Calculated properties

Formula  Symmetry  System  Method  Result  experimental value
scandium dioxide  C2/m  -  r2SCAN  lattice parameter a 6.569 Å; unit-cell edge length b 3.368 Å; unit-cell edge length c 5.745 Å; mass density 4.042 g/cm^3; avg. NN distance rNN 1.890 Å; lattice parameter β (conventional cell) 95.80 degrees  -
Al3B3Sb4As2  P3m1  -  r2SCAN  lattice parameter a 3.923 Å; unit-cell edge length c 19.66 Å; mass density 4.755 g/cm^3; avg. NN distance rNN 2.341 Å; shortest Al–neighbor distance in the first coordination shell 2.429 Å; longest Al bond length in the first coordination shell 2.670 Å  -
Hg3GeO4  P1  -  r2SCAN  lattice parameter a 5.294 Å; unit-cell edge length b 5.517 Å; unit-cell edge length c 5.726 Å; mass density 8.444 g/cm^3; avg. NN distance rNN 1.892 Å  -
Nb3B2  P4/mbm  biaxially strained by -1.2% in the (001) plane  r2SCAN  lattice parameter a 6.131 Å; unit-cell edge length c 3.314 Å; mass density 8.005 g/cm^3; avg. NN distance rNN 2.211 Å; shortest Nb–neighbor distance in the first coordination shell 2.446 Å; longest Nb bond length in the first coordination shell 2.798 Å  unstrained Nb3B2 (D5a, tetragonal, P4/mbm): density 7.99 g/cm³ (calculated from lattice constants, X-ray); unstrained Nb3B2 (U3Si2 type, P4/mbm): a = 6.185, c = 3.281 Å
AlGa4In2Sb7  R3m  -  r2SCAN  lattice parameter a 4.430 Å; unit-cell edge length c 76.00 Å; mass density 5.353 g/cm^3; avg. NN distance rNN 2.681 Å; shortest In–neighbor distance in the first coordination shell 2.770 Å; longest In bond length in the first coordination shell 2.832 Å  -
C8H9NOS  P-1  at 1.5 GPa  HSE06+D3  lattice parameter a 5.525 Å; unit-cell edge length b 7.978 Å; unit-cell edge length c 9.235 Å; mass density 1.539 g/cm^3; avg. NN distance rNN 1.145 Å; shortest S–neighbor distance in the first coordination shell 1.662 Å  -
trifluorosilane  P63  pressurized to 8 GPa  HSE06+D3  lattice parameter a 5.289 Å; mass density 2.754 g/cm^3; avg. NN distance rNN 1.517 Å; mean radius of the first coordination shell around the silicon site 1.430 Å  -
Ca4Ti3O10  I4/mmm  at 10 GPa  HSE06  lattice parameter a 3.776 Å; unit-cell edge length c 26.69 Å; mass density 4.047 g/cm^3; avg. NN distance rNN 2.015 Å; shortest Ti–neighbor distance in the first coordination shell 1.888 Å; longest Ti bond length in the first coordination shell 1.933 Å  -
C4H2N2Te4  P21/c  pressurized to 4.5 GPa  rVV10  lattice parameter a 4.638 Å; unit-cell edge length b 12.37 Å; unit-cell edge length c 6.915 Å; mass density 5.116 g/cm^3; avg. NN distance rNN 1.509 Å  -
Zn5Au2Pd  I4/mmm  -  r2SCAN  lattice parameter a 4.213 Å; unit-cell edge length c 13.38 Å; mass density 11.56 g/cm^3; avg. NN distance rNN 2.660 Å; shortest Zn–neighbor distance in the first coordination shell 2.650 Å; longest Zn bond length in the first coordination shell 2.979 Å  -
Ga3AlPt4Mg2  Fmm2  -  r2SCAN  lattice parameter a 8.093 Å; unit-cell edge length b 8.577 Å; unit-cell edge length c 19.21 Å; mass density 10.61 g/cm^3; avg. NN distance rNN 2.583 Å  -
Nb4TaHfB8  C2/m  -  r2SCAN  lattice parameter a 4.581 Å; unit-cell edge length b 14.11 Å; unit-cell edge length c 4.582 Å; mass density 9.180 g/cm^3; avg. NN distance rNN 2.080 Å; lattice parameter β (conventional cell) 93.20 degrees  -
Ag2GeSTe2  Cmc21  [100] axis strained uniaxially by +0.8%  r2SCAN  lattice parameter a 13.30 Å; unit-cell edge length b 7.369 Å; unit-cell edge length c 6.847 Å; mass density 5.699 g/cm^3; avg. NN distance rNN 2.472 Å; shortest Ag–neighbor distance in the first coordination shell 2.547 Å  -
Sn5Ge3O8  P4mm  biaxially strained by -0.75% in the (001) plane  r2SCAN+rVV10  lattice parameter a 3.685 Å; unit-cell edge length c 18.50 Å; mass density 6.208 g/cm^3; avg. NN distance rNN 2.136 Å; shortest Sn–neighbor distance in the first coordination shell 2.190 Å; longest Sn bond length in the first coordination shell 2.197 Å  -
NbMo2Si3C6  P3m1  -  r2SCAN  lattice parameter a 3.138 Å; unit-cell edge length c 16.57 Å; mass density 5.186 g/cm^3; avg. NN distance rNN 1.944 Å  -
NpSi3  P4/mmm  biaxially strained by +0.8% in the (001) plane  PBEsol  lattice parameter a 4.007 Å; unit-cell edge length c 3.910 Å; mass density 8.501 g/cm^3; avg. NN distance rNN 2.799 Å; shortest Np–neighbor distance in the first coordination shell 2.799 Å; longest Np bond length in the first coordination shell 2.833 Å  -
Ag4Au3Mg2  C2/m  pressurized to 10 GPa  r2SCAN  lattice parameter a 9.138 Å; unit-cell edge length b 3.987 Å; unit-cell edge length c 8.469 Å; mass density 12.30 g/cm^3; avg. NN distance rNN 2.777 Å; shortest Au–neighbor distance in the first coordination shell 2.761 Å  -
InPt2Y2  P4/mbm  -  r2SCAN  lattice parameter a 7.766 Å; unit-cell edge length c 3.643 Å; mass density 10.32 g/cm^3; avg. NN distance rNN 2.889 Å; shortest Y–neighbor distance in the first coordination shell 2.850 Å; longest Y bond length in the first coordination shell 2.977 Å  -
Sr2CuP2O8  C2/m  -  r2SCAN  lattice parameter a 11.54 Å; unit-cell edge length b 5.081 Å; unit-cell edge length c 6.580 Å; mass density 3.848 g/cm^3; avg. NN distance rNN 1.710 Å; lattice parameter β (conventional cell) 106.5 degrees  a = 11.515, b = 5.075, c = 6.574 Å (on the paper's own axes)
cubic perovskite NbSrO3  -  biaxially strained by +0.8% in the (111) plane  r2SCAN  lattice parameter a 4.049 Å; mass density 5.718 g/cm^3; avg. NN distance rNN 2.189 Å; shortest Sr–neighbor distance in the first coordination shell 2.848 Å; longest Sr bond length in the first coordination shell 2.878 Å; perpendicular strain ε⊥ along the (111) normal -0.820 %  unstrained NbSrO3 (cubic perovskite, Pm-3m): a = 4.023 Å
Pd5Eu  P6/mmm  biaxially strained by -0.5% in the (0001) plane  PBEsol  lattice parameter a 5.260 Å; unit-cell edge length c 4.397 Å; mass density 10.78 g/cm^3; avg. NN distance rNN 2.712 Å; shortest Pd–neighbor distance in the first coordination shell 2.630 Å; longest Pd bond length in the first coordination shell 2.672 Å  -
SnGe3S2TeSe  Cm  -  PBEsol  lattice parameter a 26.87 Å; unit-cell edge length b 3.969 Å; unit-cell edge length c 6.843 Å; mass density 5.551 g/cm^3; avg. NN distance rNN 2.668 Å; lattice parameter β (conventional cell) 95.16 degrees  -
Sn4SSe6Te  P3m1  [11-20] axis strained uniaxially by +1.5%  r2SCAN+D3(BJ)  lattice parameter a 3.835 Å; unit-cell edge length c 24.96 Å; mass density 5.736 g/cm^3; avg. NN distance rNN 2.705 Å; shortest S–neighbor distance in the first coordination shell 2.612 Å; longest S bond length in the first coordination shell 2.644 Å  -
C28H26N4S4  P-1  pressurized to 1.5 GPa  r2SCAN+D3(BJ)  lattice parameter a 5.130 Å; unit-cell edge length b 6.821 Å; unit-cell edge length c 17.58 Å; mass density 1.595 g/cm^3; avg. NN distance rNN 1.198 Å; shortest S–neighbor distance in the first coordination shell 1.724 Å  C28H26N4S4 (P-1): a = 5.27, b = 7.28, c = 18.461 Å (single crystal, 133 K, single-crystal X-ray diffraction, on the paper's own axes)
PtCrF6  P-1  ferromagnetic  PBEsol  lattice parameter a 4.884 Å; unit-cell edge length b 5.014 Å; unit-cell edge length c 5.293 Å; mass density 6.090 g/cm^3; avg. NN distance rNN 1.892 Å  -
Ir4Co  R-3m  -  r2SCAN  lattice parameter a 2.701 Å; unit-cell edge length c 32.62 Å; mass density 20.02 g/cm^3; avg. NN distance rNN 2.635 Å  -
B6PAs3Sb2  P3m1  -  r2SCAN  lattice parameter a 3.474 Å; unit-cell edge length c 17.03 Å; mass density 5.262 g/cm^3; avg. NN distance rNN 2.077 Å  -
C7H3IN4  P21  pressurized to 4.5 GPa  r2SCAN+D3(BJ)  lattice parameter a 3.950 Å; unit-cell edge length b 6.490 Å; unit-cell edge length c 12.94 Å; mass density 2.761 g/cm^3; avg. NN distance rNN 1.258 Å; shortest H–neighbor distance in the first coordination shell 1.076 Å  C7H3IN4 (P21): a = 4.325, b = 6.907, c = 13.398 Å (100 K, X-ray diffraction, on the paper's own axes)
CuZr2Sb3  P-4m2  -  PBEsol  lattice parameter a 3.879 Å; unit-cell edge length c 8.552 Å; mass density 7.890 g/cm^3; avg. NN distance rNN 2.859 Å; shortest Zr–neighbor distance in the first coordination shell 2.917 Å; longest Zr bond length in the first coordination shell 3.071 Å  a = 3.94 Å (powder X-ray diffraction)
Sn3GeO8  Pmmm  biaxially strained by -1% in the (010) plane  r2SCAN  lattice parameter a 3.102 Å; unit-cell edge length b 6.624 Å; unit-cell edge length c 6.596 Å; mass density 6.822 g/cm^3; avg. NN distance rNN 1.984 Å; shortest O–neighbor distance in the first coordination shell 1.934 Å  -
NiPtRu4  Pm  atomic ordering with Pm symmetry  r2SCAN  lattice parameter a 2.705 Å; unit-cell edge length b 4.256 Å; unit-cell edge length c 7.102 Å; mass density 13.63 g/cm^3; avg. NN distance rNN 2.603 Å  -
W3GaC2  P63/mmc  at 12 GPa  r2SCAN  lattice parameter a 3.025 Å; unit-cell edge length c 18.00 Å; mass density 15.02 g/cm^3; avg. NN distance rNN 2.206 Å; shortest C–neighbor distance in the first coordination shell 2.091 Å; longest C bond length in the first coordination shell 2.166 Å  -